GGA-PBE run on Co3NiSiGe [Pm] finished: minimum first-shell distance around Si = 2.309 Å, maximum distance from Si to its first-shell neighbors = 2.696 Å
AM05 run on calcium ruthenium oxide (CaRuO3) [I4/mcm] finished: net magnetic moment μ = 0.01 μB per atom
DFT-LDA run on lead zirconium titanium oxide (Pb2ZrTiO6) [Amm2] (remark: doubtful: it includes the strain energy of another functional's geometry) finished: heat of formation = -2.67 eV per atom
LAK run on MoWP2I2 [P-6m2] finished: calculated band-gap energy = 0.00 eV
revTPSS run on tungsten molybdenum silicide (W2MoSi6) [Fmmm] finished: calculated band-gap energy = 0.00 eV
PBE+D3(BJ) run on Sb2Se3 [C2/m] finished: cell volume per atom = 26.1 Å3/atom [lab value: Sb2Se3 (Pnma): volume 26.92 Å³/atom (diffraction)]
GGA-PBEsol run on CaAl2ZrO6 [R32] finished: CBM effective mass = 1.75 m_0
LAK run on Au-Ag-Cd compound AuAgCd2 [Fm-3m] finished: average DOS within approximately ±0.2 eV of the Fermi level = 0.245 states/eV per atom, average vF = 14.85 10⁵ m/s